DFT results

Compound  Symmetry  Case  Theory  Remark  Result  experiment
(10-10) α-nickel(II) sulfide surface  -  thickness t = 8.8 Å  DFT-PBE  -  N(E) within ~0.2 eV of EF 0.707 states/eV per atom  -
Cd2STe  Pmn2_1  -  Stillinger-Weber (force field)  -  incompressibility 50 GPa  -
MgCdZn2O4  P3m1  neutral Mg interstitial (Mg_i), relative to the pure elements, supercell of 32 atoms  DFT-PBEsol  -  defect formation energy -0.85 eV  -
(11-20) CuPt-ordered GaAlAs2 surface  -  thickness t = 10.1 Å  DFT-PBE  -  electron affinity (EA) 4.37 eV  -
W3VS8  Pmm2  -  DFT-r2SCAN  -  N(E) within ~0.4 eV of EF 0.218 states/eV per atom  -
magnesium metasilicate  C2/m  Al substitutional on Si (Al_Si), doped with 25% aluminum  DFT-PBEsol  -  a-axis lattice constant 10.74 angstrom; lattice parameter b 2.813 angstrom; c-axis length 6.312 angstrom; mean separation between the doped site and its nearest neighbour (NN) 1.785 angstrom; volume change per atom 0.675 %  -
(100) LaSi2NbO8 surface  I-4m2  thickness t = 3.4 Å  DFT-PBEsol  -  average nearest-neighbour interatomic distance 1.727 angstrom; geometric slab thickness excluding atomic radii 2.599 angstrom; minimum atomic pair distance r_min 1.611 angstrom  -
Au4Cu  C2/m  -  DFT-PBE  -  minimum atomic pair distance r_min 2.721 angstrom  -
Si2CGe  P-4m2  Bi substituting for Ge, 1 in 8  DFT-PBE  -  N(E) within ~0.4 eV of EF 0.256 states/eV per atom  -
Al6PAs3Sb2  P1  Sn substitutional on As (Sn_As) (site 3 of 3), 1-in-6 replacement  DFT-r2SCAN  doubtful: it includes the strain energy of another functional's geometry  ΔE_sub 2.37 eV  -
γ-indium monoselenide  -  ultrathin sheet, 2-layer stack  DFT-HSE06  -  electron affinity (EA) 4.30 eV  InSe (layered, R3m): electron affinity 4.45 eV (few layers)
Bi2Te2S  R3m  ultrathin sheet, 1 monolayer  HSE06@PBE  -  calculated Eg (direct) 1.848 eV  bulk Bi2Te2S (R-3m): band gap 0.22 eV (polycrystal, from the Seebeck coefficient against temperature)
cubic GeTe  Fm-3m  (100) surface, 12.0 Å film  DFT-PBEsol  doubtful: the cells may differ in a second way, such as a distortion that only some of them made, so their differences needn't come from the stated change  specific surface energy 0.22 J m-2  -
demicheleite-(Cl) (BiSCl)  Pnma  neutral S vacancy, 24-atom cell, from the pure elements  DFT-r2SCAN  doubtful: it includes the strain energy of another functional's geometry  defect formation energy 1.55 eV  -
(11-20) WC-type niobium nitride surface  -  thickness t = 5.9 Å  DFT-PBE  -  specific surface energy 2.79 J m-2  -
AuCuSn8  C222  -  PET-MAD-S 1.6 (machine-learned potential)  -  E_form 0.09 eV per atom  -
(100) Ge4Si surface  C2/m  H-terminated 11.6 Å slab  HSE06@PBE  -  calculated Eg (direct) 1.616 eV  Si0.2Ge0.8 (hexagonal (lonsdaleite, 2H) random alloy, P63/mmc): band gap 0.57 eV (nanostructure, 4 K, photoluminescence)
CoCu4  C2/m  -  MACE-MPA-0 (machine-learned potential)  without LO-TO splitting  maximum zone-center phonon frequency (no LO-TO splitting) 223 1/cm  -
HgZnSSe  R3m  neutral missing S atom (v_S), relative to the pure elements, supercell of 28 atoms  DFT-PBE  -  defect formation energy 1.33 eV  -
Mo6C5  C2/m  -  PET-OMAD-S (machine-learned potential)  -  lowest zone-centre optic mode frequency (negative when imaginary) 115.5 1/cm  -
WMo3N4  P-3m1  neutral missing Mo atom (v_Mo) (site 2 of 2), relative to the pure elements, supercell of 32 atoms  MACE-MPA-0 (machine-learned potential)  -  defect formation energy 0.65 eV  -
HfPtS2Se2  Pm  -  MACE-MPA-0+D3(BJ) (machine-learned potential)  -  E_form -0.88 eV per atom  -
Ca2Y2CAs2  P-6m2  -  PET-OMat-S (machine-learned potential)  -  cell volume per atom 26.0 A^3/atom  -
InSbSTe2  R3m  ultrathin sheet, 2-layer stack  PET-OMat-S+D3(BJ) (machine-learned potential)  -  cleavage energy 0.39 J m-2  -